Simulation summary

Q: What does r2SCAN meta-GGA give for a tantalum substitutional on germanium (Ta<sub>Ge</sub>) in GeCu<sub>2</sub>O<sub>4</sub> (Fddd, #70) (1 out of 4) (remark: not the ground state)?
A: The calculated largest eigenvalue gap in the neighborhood of the Fermi level is 0.610 eV and the calculated occupied-unoccupied gap is 0.000 eV.

Q: What does HSE06 hybrid DFT give for a gallium substitutional on scandium (Ga<sub>Sc</sub>) in monoclinic wolframite scandium niobate (1 out of 4)?
A: The calculated largest eigenvalue gap in the neighborhood of the Fermi level is 5.065 eV and the calculated occupied-unoccupied gap is 5.065 eV.
Experiment gives ScNbO4 (P2/c) an optical gap of 4.8 eV (from a fit with excitons, not a Tauc plot, at room temperature, by diffuse reflectance, on a powder).